compound & symmetry & system & functional & result & experiment \\
\hline
InAuCa & F-43m & wavelength: 633, thickness: 10 & PBE, from the optical spectrum & plasma frequency ω$_{p}$ of the free electrons 4.90 eV & - \\
α-HC(NH2)2SnI3 & Amm2 & - & r2SCAN+rVV10 & average volume per atom 21.2 Å³ per atom & volume = 21.13 Å³/atom (340 K, diffraction) \\